Computed values

Q: What does r2SCAN give for strontium hafnium oxide (No. 127)?
A: The formation energy is -3.64 eV per atom.
In experiments on SrHfO3 (monoclinic), the formation enthalpy is -1827 kJ/mol.

Task: estimate the PET-OMat-S (machine-learned potential) result for Sn<sub>3</sub>GeSi<sub>2</sub>N<sub>8</sub> (No. 6).
Answer: volume 14.0 Å³ per atom

Q: What does PET-OMAD-S (machine-learned potential) give for a Hf atom occupying a La lattice site in lanthanum hexaboride (No. 221) (1 out of 4)?
A: The substitution energy is 2.11 eV.

Task: estimate the r2SCAN result for the neutral B interstitial in B1 hafnium(III) nitride (Hf-rich limit, 54-atom supercell) (remark: doubtful).
Answer: formation energy 3.59 eV

Task: estimate the SevenNet-0 (machine-learned potential) result for wurtzite GaP (P63mc).
Answer: volume 20.9 Å³ per atom
In experiments on GaP (F-43m), the volume is 20.24 Å³/atom (diffraction).

Q: What does PET-MAD-S 1.6 (machine-learned potential) give for a neutral vacancy on the Y sublattice in rock-salt yttrium monoselenide (Y-rich limit, 32-atom supercell)?
A: The formation energy is 0.71 eV.

Q: What does PBE+D3(BJ) give for a sheet of Sb2Se3 (Pnma) (2 layers)?
A: The calculated band gap is 0.73 eV.
Experiment gives bulk Sb2Se3 (Pnma) a band gap of 1.2 eV (300 K).

Task: estimate the PBEsol result for manganese monophosphide(100) surface (No. 62) (7.7-Å-thick slab).
Answer: mean distance to the nearest neighbour 2.264 Å, distance between the film's outermost nuclei 7.013 Å and shortest distance between two atoms 2.257 Å

Task: estimate the PBE+D3(BJ) result for a neutral vacancy on the Al sublattice (4-fold site) in Al<sub>2</sub>CS (No. 8) (-1.6% biaxial epitaxial strain on (11-20) (ordered-phase indexing), 32-atom simulation cell, elemental phases as reference) (remark: doubtful: it includes the strain energy of another functional's geometry).
Answer: formation energy 3.77 eV

Q: What does PBEsol give for Al<sub>8</sub>TaTi<sub>3</sub> (No. 8)?
A: The volume is 15.6 Å³ per atom.

Q: What does r2SCAN give for a Si atom occupying an Al lattice site in AlInSc<sub>2</sub>O<sub>6</sub> (No. 146) (1 out of 4)?
A: The lattice constant a is 5.248 Å, the lattice constant c is 14.02 Å, the mean distance from the doped site to its 6 nearest neighbours is 1.831 Å and the change in volume per atom is 0.594 %.

Q: What does LDA give for InSc<sub>3</sub>N<sub>4</sub>(11-20) surface (No. 166) (8.1-Å-thick slab)?
A: The electron affinity is 3.39 eV.